Computed values

## MoPAs [Cmc21]
r²SCAN results
energy of formation: -0.44 eV per atom

## LaHf2NbO8 [I-4]
r²SCAN results
remark: doubtful
mean electron mass: 2.50 electron masses

## In2O3 [C2/m]
r2SCANh results
theoretical band gap: 2.36 eV
experiment: In2O3 (cubic, Ia-3): band gap 2.8 eV (direct)

## CaAuSi [Pmma]
r²SCAN results
energy of formation: -0.65 eV per atom

## eta-AuSn4 [Ccce], +1.6% isotropic strain within the (010) plane
r²SCAN results
lowest optical phonon at the zone centre (negative if imaginary): 27.72 cm⁻¹

## HfZrS2Te2 [P3m1]
optPBE-vdW results
bulk modulus: 26 GPa

## Tl3AsSe3 [R3m], at 0.5 GPa
HSE03 results
remark: without LO-TO splitting
top optical phonon: 247 cm⁻¹

## ordered LaRuGe0.5Si0.5 [P4mm], at a pressure of 4 GPa
GGA-PBEsol results
remark: without LO-TO splitting
top optical phonon: 362 cm⁻¹

## Ca3Sn2GeTe6 [P1]
optB88-vdW results
remark: doubtful
hole mass (harmonic mean over directions): 0.135 m_e

## ZrNiSn [P63mc]
GGA-PBEsol results
elastic constant C33: 169.1 GPa
elastic constant C44: 89.76 GPa
Drude plasma energy (in the basal plane): 1.810 eV
resistivity times mean free path, ρλ (mean over directions): 61.22 10⁻¹⁶ Ω m²
resistivity times mean free path, ρλ (in the basal plane): 57.51 10⁻¹⁶ Ω m²
Poisson's ratio (Hill average): 0.262
experiment: ZrNiSn (half-Heusler, F-43m): Poisson's ratio 0.262 (polycrystal, PECS sintered)

## Pd4Se [P-421c], -2% biaxial strain in the (001) plane
r²SCAN results
lattice constant a: 5.167 Å
lattice constant c: 5.872 Å
density: 10.69 g/cm³
mean distance to the nearest neighbour: 2.443 Å
shortest distance from Se to its first shell of neighbours: 2.443 Å
longest distance from Se to its first shell of neighbours: 2.531 Å
experiment: unstrained Pd4Se (P-421c): a = 5.23, c = 5.646 Å, density 10.74 g/cm³ (pycnometry)

## CuAgSn [P4/nmm]
BEEF-vdW results
lowest optical phonon at the zone centre (negative if imaginary): 50.69 cm⁻¹

## Ta5Co [C2/m]
DFT-LDA results
density of states within about 0.2 eV of the Fermi level: 0.764 states/eV per atom

## In2ScTi5Ag4 [I4/mmm]
SevenNet-0 (machine-learned potential) results
energy of formation: -0.06 eV per atom

## HfCuSiP [P4/nmm]
rMS-RPBEl results
density of states within about 0.2 eV of the Fermi level: 0.161 states/eV per atom

## YScInN3 [P3m1]
PET-MAD-S 1.6 (machine-learned potential) results
elastic constant C44: 88.58 GPa
Poisson's ratio (Hill average): 0.247
longitudinal speed of sound in a polycrystal: 7.070 km/s
transverse speed of sound in a polycrystal: 4.100 km/s
elastic Debye temperature: 579.1 K